| compound | space group | system | functional | volume per atom [Å3/atom] | measured |
|---|---|---|---|---|---|
| ZnCdGe₂As₄ | I4̄ | - | HSE06 | 24.0 | - |
| Ba₅P₄ | Cmce | - | r²SCAN | 32.9 | Ba5P4 (Pnma): volume 32.10 Å³/atom (diffraction) |
| hexagonal cadmium(II) telluride | - | - | r2SCAN+rVV10 | 34.7 | CdTe (F-43m): volume 34.01 Å³/atom (diffraction) |
| CsTaP₂O₈ | P3̄ | - | r2SCAN+rVV10 | 16.1 | - |
| ZnMo₆Si | Pm3̄ | - | r²SCAN | 14.7 | - |
| Ti₄GeN₂ | Cmcm | - | r²SCAN | 12.3 | - |
| tribarium silicate (Ba₃SiO₅) | I4/mcm | - | r²SCAN | 16.7 | volume 16.62 Å³/atom (diffraction) |
| Ti₄NaTe₈ | R3̄m | - | r2SCAN+rVV10 | 29.5 | - |
| 6H-TcBaO₃ | P6₃/mmc | no spin | r²SCAN | 13.3 | - |
| TiMgLa₂Ba₂O₈ | Cmmm | - | HSE06 | 14.4 | - |
| CuCoHf₂Ge₂ | Pmc2₁ | no spin | r²SCAN | 15.3 | - |
| Ga₄PdRu₃ | P4/mmm | - | r²SCAN | 13.7 | - |
| SbO₃H | Fdd2 | - | r²SCAN | 14.0 | - |
| Sr8Y4CuW3O24 | P-1 | - | HSE06 | 13.8 | - |
| AgCdInPo3 | Cm | - | r2SCAN+rVV10 | 37.0 | - |
| Ti₂HfN | Cmmm | - | r²SCAN | 14.8 | - |
| wurtzite BeSe | P63mc | - | r²SCAN | 17.2 | - |
| CrAlCa₂O₅ | Ima2 | - | r²SCAN | 11.7 | - |
| gamma′-Ni3Al | Pm-3m | - | r²SCAN | 11.0 | - |
| Ni₂Co₂GdB | Cmm2 | - | r²SCAN | 12.3 | - |
| CoEr₂BaO₅ | Immm | - | r2SCAN+U | 13.5 | volume 13.67 Å³/atom (diffraction) |
| Fe₄Mn | Fmmm | - | r²SCAN | 12.1 | - |
| Al₄FeMn₃ | I4/mmm | - | r²SCAN | 13.6 | - |
| AgBaSF | P4/nmm | - | r²SCAN | 21.1 | - |
| Ga₃Zn₃Hf | R3̄m | - | r²SCAN | 17.7 | - |
| Ru₃Mo | P6̄m2 | - | r²SCAN | 14.0 | - |
| AgGaTe2 | I-42d | - | HSE06+D3 | 29.2 | volume 29.51 Å³/atom (diffraction) |
| Cd2MnTe3 | Imm2 | - | r2SCAN+rVV10 | 33.4 | - |
| Th₂C₂Se | C2/c | - | r²SCAN | 20.1 | - |
| Ru₄MnHf₅ | P4/mmm | - | r²SCAN | 16.5 | - |
| Sr2OsH6 | Fm-3m | - | r²SCAN | 12.3 | - |
| PaKAs₂ | R3̄m | - | r²SCAN | 30.0 | - |